## Ag₂MgGeS₄ (space group I4̄)
HSE results
calculated minimum direct energy gap: 2.46 eV
calculated E_g (with SOC): 2.45 eV
ρ_calc: 4.05 g/cc
formation energy with respect to competing phases: -14 meV per atom

## BaZnO2 (space group P3121)
r²SCAN results
largest eigenvalue of κ_lat (r2SCAN, phonon BTE, T = 300 K): 3.16 W m-1 K-1

## four-layer Aurivillius SBTi (space group Cmc2₁)
r2SCAN+rVV10 results
compression modulus: 97 GPa

## Sr₄GeI₄ (space group C2/m)
r2SCAN+rVV10 results
elastic shear modulus: 12 GPa
E: 29 GPa

## YCu₂Si₂ (space group I4/mmm)
r2SCAN+rVV10, for the best-conducting or the mean polarisation results
remark: above a zero of ε1 at 1.15 eV that is too damped to count
lowest plasmon energy for the most conductive or the average polarisation: 16.65 eV

## La2O2Te (space group P-3m1), (01-11) surface
r2SCAN+rVV10 results
ionization energy: 4.09 eV

## hexagonal Mn3Ge (space group P63/mmc)
r²SCAN results
compression modulus: 70 GPa
experiment: bulk modulus = 66 GPa (hexagonal, resonant ultrasound spectroscopy)

## Ba₂TiOF₆ (001) surface (space group Cc)
r2SCAN+U+rVV10 results
surface energy σ: 0.67 J/m2

## SmPd2Ga (space group Pnma)
r²SCAN results
minimum over directions of the phonon-limited resistivity ρ at room temperature (r2SCAN, with SOC correction if any): 35.71 μΩ·cm

## Sr₂RuN₂ (space group I4/mmm)
r²SCAN results
ρ_calc: 5.25 g/cc
formation energy with respect to competing phases: 59 meV per atom
density of states at the Fermi level: 0.12 per eV per atom

## L12 ScGa₃
phonons alone in r2SCAN, at 300 K results
electron λ_mfp (300 K, r2SCAN, any SOC correction applied): 8.2 nm
resistivity due to phonon scattering at room temperature, calculated with the r2SCAN functional and any correction for spin-orbit interaction: 12.63 μΩ·cm

## CaAl2SnAs4 (space group I-42m), (105) surface
r2SCAN+rVV10 results
surface energy σ: 0.75 J/m2

## ZrOTe (space group P4/nmm), temperature: 300
HSE06+D3 results
phonon thermal conductivity in the direction of highest conductivity at room temperature from HSE06 Boltzmann transport calculations: 15.57 W m-1 K-1
average lattice thermal conductivity without isotope scattering at room temperature from the Boltzmann transport equation using HSE06: 11.72 W m-1 K-1
τ_4ph⁻¹/τ_tot⁻¹ for heat-carrying phonons at room temperature (HSE06, Boltzmann equation): 3.0 %
Λ_50 at room temperature (phonon BTE, HSE06): 42.3 nm
aa component of the lattice thermal conductivity tensor at room temperature (phonon Boltzmann equation, DFT-HSE06): 15.57 W m-1 K-1
lattice contribution to the thermal conductivity along b at room temperature (Boltzmann transport, HSE06 hybrid functional): 15.57 W m-1 K-1

## Fe₃GaGe₂ (space group P6/mmm)
r²SCAN results
ρ_calc: 7.30 g/cc
formation energy with respect to competing phases: -3 meV per atom
crystal binding energy relative to isolated atoms: 4.18 eV/atom
density of states at the Fermi level: 0.30 per eV per atom

## Mg₄TeSe₂S (space group Pmn2₁), temperature: 300
derived from AMSET without the carriers' screening of phonons (r2SCAN's bands fitted to HSE06's, with spin-orbit coupling), and from the phonons' Boltzmann equation (r2SCAN) results
peak p-type ZT at 600 K with the lattice thermal conductivity scaled from 300 K: 0.0334

## Sr2CdAs2 (space group Cmc21), (001) surface
r²SCAN results
remark: may be polar
surface energy σ: 0.76 J/m2